- In2STe in Ima2, (001) biaxial strain, ε = +1.2%: HSE06 calculated bandgap energy 0.5 eV
- In4S4Si in Cc, -2% axial strain in the [010] direction: HSE06 calculated bandgap energy 0.9 eV
- C6HCl2N3O6 in C2, external pressure of 1.5 GPa: DD-RSH-CAM calculated bandgap energy 5.2 eV
- AsBiGa4PSb in Pm, lattice parameters set to In4PAsBiSb values: PBEsol calculated bandgap energy 0.0 eV
- W3ZrS7Te in P3m1, at 1 GPa: HSE06+D3(BJ) calculated bandgap energy 0.0 eV
- Ge2W in I4/mmm, (110) biaxial strain, ε = -2.4%: HSE06 calculated bandgap energy 0.0 eV
- Se2Te4Ti2Zr in P3m1, (0001) biaxial strain, ε = +1.6%: HSE06 calculated bandgap energy 0.0 eV
- CsI6MnSc in P312: DD-r²SCANH calculated bandgap energy 4.3 eV
- CaO8S2Sr in R-3, -0.8% axial strain in the [0001] direction: r2SCAN calculated bandgap energy 7.0 eV
- NO2SrTa in Ima2, (001) biaxial strain, ε = -1.5%: HSE06 calculated bandgap energy 1.8 eV [measured: unstrained NO2SrTa (alloy, I4/mcm): band gap = 2.11 eV]
- GeMn4SiTa2 in P4/mmm: r2SCAN (remark: doubtful: it relaxed to a cell whose proportions differ from the given one's by over 8%) calculated bandgap energy 0.0 eV
- CsI4MgRb in Cmmm: HSE06 calculated bandgap energy 3.6 eV